Computed values

Calculations on Hf4ZrC5 [R-3m] with PET-OMat-S (machine-learned potential) yield a bulk modulus of 231 GPa. When In (I4/mmm) is measured, the work function is 4.06 eV (photoemission). Calculations on In (001) [Cmce, No. 64] (7.6 Å thick layer) with PBE+D3(BJ) yield a work function of 3.90 eV. Calculations on diamond cubic Si (111) [Fd-3m, No. 227] (15.7 Å thick hydrogen-passivated film) with revPBE yield an ionization energy of 4.71 eV. With revPBE, we obtain for Cu on the Zn site (Cu_Zn) (site 1 of 2) in ZnO [P63mc, No. 186] (Cu doping level: 25%) (remark: doubtful: the moment doesn't fit the electron count, so bands are partly filled on this k-mesh) a net spin moment of the cell of 0.840 μB and a largest spin moment on one atom of 0.511 μB. Calculations on Ta on the Sn site (Ta_Sn) in BaPbSn2O6 [I-42m, No. 121] (substitution level 1/6) with DFT (LDA) (remark: doubtful: it includes the strain energy of another functional's geometry) yield a substitution energy of -4.00 eV. Calculations on fluorite-type Al2Cu (110) (10.1 Å thick layer) with DFT-PBEsol yield a surface energy of 1.41 J/m2. With DFT-PBEsol, we obtain for a neutral vacancy on the Mg sublattice (V_Mg) in ringwoodite (Mg2SiO4) (28-atom simulation cell) a net spin moment of the cell of 2 μB and a largest spin moment on one atom of 0.239 μB. In the lab, HfB2 (P6/mmm) shows a = 3.142, c = 3.476 Å and a density of 11.2 g/cm³ (AlB2 type, X-ray density). Calculations on AlB2-type HfB2 [P6/mmm, No. 191] with DFT-r2SCAN yield a lattice constant a of 3.134 Å, a lattice constant c of 3.476 Å, a density of 11.24 g/cm³, a mean distance to the nearest neighbour of 2.043 Å and a shortest distance between two atoms of 1.810 Å. Calculations on a neutral vacancy on the Hg sublattice (V_Hg) in MgHgZnTe3 [P3m1, No. 156] (24-atom simulation cell) with DFT-PBEsol yield a mean outward shift of the defect site's first shell of neighbours of -0.301 Å and a largest shift of a host atom of 0.331 Å. Calculations on Ni2GeSi (010) [Pmc21, No. 26] (16.8 Å thick layer) with DFT (LDA) yield a surface energy of 2.38 J/m2. Calculations on Zr on the Ta site (Zr_Ta) (next to 10 Al and 2 Ta) in Ta3Al5 [Pmmm, No. 47] (doped with 16.7% zirconium and biaxially strained by +1.2% in the (010) plane) with DFT (LDA) yield a density of states within about 0.4 eV of the Fermi level of 0.480 states/eV per atom. With SevenNet-l3i5 (machine-learned potential), we obtain for ZrSe2 [Pca21, No. 29] an energy of formation of -1.19 eV/atom. With DFT-PBEsol, we obtain for the (100) surface of D022 NbPd3 [I4/mmm] (7.8 Å film) a mean distance to the nearest neighbour of 2.649 Å, a distance between the film's outermost nuclei of 5.844 Å and a shortest distance between two atoms of 2.631 Å. With PBE+D3(BJ), we obtain for a two-dimensional (2D) nanosheet of Bi2SSeTe [R3m, No. 160] (3 layers thick) (remark: doubtful) an ionization energy of 5.18 eV. With DFT-r2SCAN, we obtain for Pb3CdSn2Se6 [Cmmm, No. 65] a density of states within about 0.4 eV of the Fermi level of 0.048 states/eV per atom. Calculations on a neutral Si vacancy in tetragonal WSi2 [I4/mmm] (under -0.5% of biaxial strain in the (001) plane, 27-atom cell, W-rich) with DFT (LDA) (remark: doubtful: it includes the strain energy of another functional's geometry) yield a defect formation energy of 2.18 eV. Calculations on a two-dimensional (2D) nanosheet of NbMoSe4 [Cm, No. 8] (1 ML) with r²SCAN+D3(BJ)-ATM yield a cleavage energy of 0.37 J/m2. With DFT-PBEsol, we obtain for a (110) surface slab of NiCuAl (film thickness ~12 Å) a lattice constant a of 4.127 Å, a lattice constant b of 8.242 Å, a mean distance to the nearest neighbour of 2.426 Å and a height between the outermost atoms of 10.50 Å. With HSE06@PBE, we obtain for a two-dimensional (2D) nanosheet of LiSbO2 [P4mm, No. 99] (2 layers thick) a computed band gap of 2.66 eV. With DFT-PBEsol, we obtain for RuIrCo3 (110) [I4mm, No. 107] (5.5 Å thick layer) a work function of 5.06 eV. Calculations on the (010) surface of Cu2GeSe3 [Cc] (6.0 Å film) with DFT-r2SCAN yield a mean distance to the nearest neighbour of 2.368 Å, a distance between the film's outermost nuclei of 4.471 Å and a shortest distance between two atoms of 2.339 Å. Calculations on K4BrCl3 [Pm-3m, No. 221] with DFT-r2SCAN yield a mean electronic relative permittivity of 2.296, a long-wavelength refractive index (mean over directions) of 1.515 and a birefringence (extraordinary less ordinary index) of 0.000. With PBE+D3(BJ), we obtain for WSeTe [Pm, No. 6] an energy of formation of -0.31 eV/atom. Calculations on the (11-20) surface of Zn2SSe [P3m1] (5.8 Å film) with SevenNet-l3i5 (machine-learned potential) yield a surface energy of 0.36 J/m2. Calculations on Co3Al8 (100) [C2/m, No. 12] (12.1 Å thick layer) with DFT (LDA) yield a work function of 4.21 eV. With DFT-PBEsol, we obtain for the (110) surface of AlCu [P4/mmm] (7.9 Å film) a mean distance to the nearest neighbour of 2.555 Å, a distance between the film's outermost nuclei of 6.133 Å and a shortest distance between two atoms of 2.517 Å. Calculations on a neutral vacancy on the Au sublattice (V_Au) in PdAu [R-3m, No. 166] (+0.8% biaxial strain in the (0001) plane (cubic {111}), 32-atom supercell) with DFT-PBEsol yield a mean outward shift of the defect site's first shell of neighbours of -0.050 Å and a largest shift of a host atom of 0.069 Å. With r²SCAN+D3(BJ), we obtain for Na3BS3 [C2/c, No. 15] a mean electron mass of 1.66 m_e. Calculations on a two-dimensional (2D) nanosheet of InSbSTe2 [R3m, No. 160] (2 layers thick) with HSE06@PBE (remark: doubtful) yield an ionization energy of 5.99 eV. Calculations on BaCaSn2O6 [Fm-3m] with DFT-PBEsol (remark: doubtful) yield a hole mass (harmonic mean over directions) of 0.984 m_e. With PET-OMAD-S (machine-learned potential), we obtain for Cd4HgS5 (100) [I-4m2, No. 119] (4.2 Å thick layer) a surface energy of 0.32 J/m2. Calculations on Cd5SeTe4 (010) [R3m, No. 160] (9.3 Å thick layer) with SevenNet-0 (machine-learned potential) yield a surface energy of 0.16 J/m2.